{"formula": "mercuric sulfate", "sg": "No. 15", "observed": "HgSO4 (Pmn21): band gap = 4.13 eV (298 K, UV-Vis-NIR transmittance)", "xc": "DD-r2SCANH with spin-orbit coupling", "calculated electronic band gap [eV]": 5.7}
{"formula": "La3CoSb4Te2", "sg": "P21/m", "xc": "r2SCAN meta-GGA", "remark": "the magnetic order is undecided", "net spin moment [μB per atom]": 0.1}
{"formula": "cubic perovskite cesium calcium chloride", "xc": "G₀W₀@r2SCAN (with r2SCAN's spin-orbit coupling added)", "calculated min. direct gap (G0W0, incl. SOC) [eV]": 8.69, "calculated energy difference between the lowest direct and fundamental quasiparticle gaps (G₀W₀ including spin–orbit coupling) [eV]": 0.18}
{"formula": "CrB2O5F2", "sg": "Cm", "xc": "a learned potential, which relaxed it where DFT didn't", "volume of the structure optimised with an ML potential alone [Å3/atom]": 10.69, "energy of formation from structural optimisation using only a machine-learning force field [eV/atom]": -2.169, "ΔE_hull from MLFF-only structural relaxation [meV per atom]": 139}
{"formula": "NiFeO(AsO4)", "sg": "No. 2", "xc": "a test of r2SCAN+U's magnetic order (no splitting calculated)", "HSE06-calculated average altermagnetic (AM) splitting of opposite-spin bands [eV]": 0.000}
{"formula": "hexagonal lithium peroxide", "sg": "No. 194", "observed": "density = 2.26 g/cm³", "xc": "r2SCAN meta-GGA", "ρ [g/cm3]": 2.39, "energy relative to competing phases [meV per atom]": -34, "cohesive energy [eV/atom]": 3.74}
{"formula": "Co-Be compound CoBe2", "sg": "No. 139", "xc": "DFT (PBE)", "average volume per atom [Å3/atom]": 8}
{"formula": "potassium chromium rhenium oxide (K2CrReO6)", "sg": "No. 146", "xc": "r2SCAN+U", "ρ [g/cm3]": 4.79}
{"formula": "dicalcium ruthenate", "sg": "No. 14", "xc": "a test of r2SCAN's magnetic order (no splitting calculated)", "HSE06-calculated average altermagnetic (AM) splitting of opposite-spin bands [eV]": 0.000}
{"formula": "zinc thorium tungsten oxide (ZnThWO6)", "sg": "No. 8", "xc": "r2SCAN meta-GGA", "net spin moment [μB per atom]": 0.0}
{"formula": "lithium metaborate", "sg": "No. 21", "xc": "r2SCAN meta-GGA", "net spin moment [μB per atom]": 0.0}
{"formula": "Hf2I3Br", "sg": "No. 11", "xc": "HSE06 hybrid DFT", "calculated electronic band gap [eV]": 0.9}